First-principles data

PbRuO3 in P2_1/m, external pressure of 2 GPa | r2SCAN+D3(BJ) | mean atomic volume: 12.8 Å3/atom
MnFeCoPt in I-4m2 | TM (remark: not the ground state) | formation energy: -0.04 eV per atom
InSbTe2 in C2/m | DFT-LDA (remark: doubtful: it includes the strain energy of another functional's geometry) | formation energy: -0.05 eV per atom
Ge5Si5C2 in Cm | r2SCAN meta-GGA | formation energy: 0.34 eV per atom
Cd3SeTe2 in C222 | GGA-PBEsol | electronic DOS in a window of about ±0.2 eV centered on the Fermi energy: 0.017 states/eV per atom
Ba2Sr4N3H3 in C2/m, (010)-plane biaxial strain: +1% | r2SCAN meta-GGA | electron band mass: 0.60 mₑ
PdPtGe in P6_3mc | r2SCAN meta-GGA | electronic DOS in a window of about ±0.2 eV centered on the Fermi energy: 0.316 states/eV per atom
Cs5CoSO2 in P4/mmm | GGA-PBEsol | mean atomic volume: 34.0 Å3/atom
PdInF6 in P-1 | SevenNet-0 (machine-learned potential) | lowest ω_opt(Γ) (< 0 if imaginary): 98.25 1/cm
zircon LuVO4, (001)-plane biaxial strain: +3% | GGA-PBEsol | mean atomic volume: 13.3 Å3/atom [experimental value: unstrained LuVO4 (I41/amd): volume 12.80 Å³/atom (298 K, diffraction)]
ZrSn2PtSe8 in P2/m, external pressure of 1 GPa | BEEF-vdW | mean atomic volume: 26.3 Å3/atom
Pt3Rh2Al in Cmmm, at the lattice parameters of Pt3Cu2Al | GGA-PBEsol | electronic DOS in a window of about ±0.4 eV centered on the Fermi energy: 1.143 states/eV per atom | GH: 75.60 GPa | Hill-averaged Young's modulus: 210.4 GPa | νH: 0.392 | speed of sound (longitudinal, polycrystalline): 5.029 km s⁻¹ | aggregate shear-wave velocity VS: 2.122 km s⁻¹
TiTaIrNi5 in Pmm2 | GGA-PBEsol | GH: 118.2 GPa | Hill-averaged Young's modulus: 305.1 GPa | νH: 0.291 | speed of sound (longitudinal, polycrystalline): 5.723 km s⁻¹ | aggregate shear-wave velocity VS: 3.109 km s⁻¹ | Debye temperature from elastic constants: 449.4 K
Ba4N2HCl in R-3m | evGW0@r2SCAN | calculated min. direct gap: 1.974 eV
CaS2C2O6F6 in R-3, (0001)-plane biaxial strain: +1.2% | rev-vdW-DF2 (remark: doubtful) | hole eff. mass (directional harmonic avg.): 5.613 mₑ
FeGe2 in I4/mcm, ε_[001] = -1.5%, uniaxial | r2SCAN meta-GGA | mean atomic volume: 14.2 Å3/atom